r²SCAN, for the best-conducting or the mean polarisation run on orthorhombic CdPtSr [Pnma] (remark: above a zero of ε1 at 2.25 eV that is too damped to count) finished: energy of the lowest-lying plasmon mode for the most conducting or the mean polarization = 6.68 eV
Boltzmann equation in PET-MAD (on a structure that the potential relaxed and DFT didn't) run on trigonal LiN4NaRe2 [P-3m1], temperature: 300 finished: phonon mean free path at 50% cumulative lattice thermal conductivity at 300 K (BTE, machine-learning potential) = 60.8 nm
GW (G0W0@r²SCAN) run on rhombohedral CNNaO [R3m] finished: computed band-gap energy = 8.26 eV
DFT (r2SCAN) run on Ni6Be2H3 [P4/mmm] finished: volume per atom = 7.5 Å³/atom
hybrid DFT (HSE06) run on trigonal Br2H2Th [P-3m1] finished: computed band-gap energy = 3.67 eV
Boltzmann equation in r²SCAN+rVV10 run on orthorhombic GaK2Sb2 [Pnma], temperature: 300 finished: directionally averaged lattice thermal conductivity κ_L at 300 K from the r2SCAN phonon BTE = 0.45 W/m-K, lattice thermal conductivity along the least conductive direction at 300 K (BTE, r2SCAN) = 0.42 W/m-K, highest-to-lowest directional ratio of lattice thermal conductivity κ_l at 300 K obtained by solving the BTE with r2SCAN force constants = 1.13, r2SCAN+vdW average phonon linewidth-to-frequency ratio at 300 K = 3.3 %, wave-like tunneling fraction of the lattice thermal conductivity at 300 K from r2SCAN with van der Waals corrections = 22 %
DFT (r2SCAN) run on hexagonal SnZr2 [P63/mmc] finished: density = 7.55 g/cm3, cohesive energy = 5.41 eV per atom, DOS at E_F = 0.242 per eV per atom
DFT-PBEsol run on tetragonal CoNiP [P4/nmm] finished: resistivity ρ at 300 K = 29.3 uOhm cm
r²SCAN+rVV10 run on orthorhombic Cs2P2Si [Ibam] finished: volume per atom = 32.3 Å³/atom [experiment: volume 32.66 Å³/atom (diffraction)]
DFT (r2SCAN) run on rhombohedral C2CsO6Sc [R-3m] finished: magnetization M = 0.00 μB per atom
DFT (r2SCAN) run on Pd5Ga3 [Pbam] finished: magnetization M = 0.00 μB per atom
DFT (r2SCAN) run on orthorhombic CaNiZn2 [Cmcm] finished: density = 5.31 g/cm3, energy above the lowest-energy combination of other phases = 23 meV per atom, cohesive energy = 2.69 eV per atom, DOS at E_F = 0.54 per eV per atom
hybrid DFT (HSE06) run on trigonal Ca2F5OY [P3m1] finished: computed min. direct gap = 7.58 eV
r²SCAN+rVV10 run on orthorhombic HLiS [Ama2] finished: computed min. direct gap = 3.86 eV
hybrid DFT (HSE06) run on triclinic F12H8K2Pd [P-1] finished: computed min. direct gap = 3.99 eV
DFT (r2SCAN) run on tetragonal As4Cu2Ge2Si [I-4m2] finished: density = 5.27 g/cm3, energy above the lowest-energy combination of other phases = 58 meV per atom, cohesive energy = 3.54 eV per atom, DOS at E_F = 0.38 per eV per atom
r²SCAN+rVV10 run on tetragonal CaCu2Si2 [I4/mmm] finished: width of the photon-energy interval showing hyperbolic behaviour = 0.00 eV, chroma = 6, lightness L* = 66, CIE a* = 4, CIE 1976 colour parameter b* = -4, smallest eigenvalue of the plasma frequency tensor = 5.62 eV
rev-vdW-DF2 run on PbTeI6 [R-3] finished: computed band-gap energy = 0.94 eV
DFT (r2SCAN) run on cubic AuCs2 [Fm-3m] finished: E_form = -0.24 eV per atom
DFT (r2SCAN) run on tetragonal GeMgRu [P4/nmm] finished: E_form = -0.37 eV per atom
HSE06 with spin-orbit coupling run on cubic Ba3GeO [Pm-3m] finished: E_g (HSE06+SOC) = 0.00 eV, signed inversion gap at the HSE06 level (positive if normal, negative if inverted) = -0.35 eV, topological energy gap from the HSE06 hybrid functional = 0.00 eV
r²SCAN+rVV10 run on trigonal Cl6HfHg2 [P312] finished: volume per atom = 32.1 Å³/atom
DFT (r2SCAN) run on Ti2BeGe2 [P4/mbm] finished: density = 5.60 g/cm3, energy above the lowest-energy combination of other phases = 203 meV per atom, cohesive energy = 4.53 eV per atom, DOS at E_F = 0.57 per eV per atom
hybrid DFT (HSE06) run on KNaBe2F6 [P-1] finished: computed band-gap energy = 8.99 eV
DFT (r2SCAN) run on tetragonal O6Pb2TiZr [I4mm] finished: high-frequency dielectric constant ε_∞ (r2SCAN) = 6.03 [experiment: PbZr0.5Ti0.5O3 (perovskite, P4mm): electronic permittivity 5.64 (film, spectroscopic ellipsometry)]
isotropic Eliashberg theory in PBEsol run on cubic B6Tl [Pm-3m] finished: isotropic Migdal–Eliashberg critical temperature = 4.1 K
DFT (r2SCAN) run on Ruddlesden-Popper Ca4O10Ti3 finished: volume per atom = 11.7 Å³/atom
hybrid DFT (HSE06) run on In2Te5(I) finished: computed min. direct gap = 1.66 eV
DFT-PBEsol run on cubic CaMgPd2 [Fm-3m] finished: volume per atom = 18.2 Å³/atom
PBEsol, from the optical spectrum run on BaMg2Cd2 [I4/mmm], wavelength: 300, thickness: 10 finished: intraband plasma frequency = 5.26 eV
DFT (r2SCAN) run on monoclinic B2BeNa2O5 [C2] finished: computed band-gap energy = 4.08 eV
r²SCAN+rVV10 run on Hg2As3Br [C2/c] finished: electron density-of-states effective mass = 0.74 m_0, effective electron mass m_n* in the direction of lowest mass = 0.27 m_0, largest principal value of the conduction-band effective mass tensor = 0.58 m_0, energy separation to the next conduction band at the CBM = 1.11 eV, hole DOS mass = 1.71 m_0, m_h* along the lightest direction = 0.47 m_0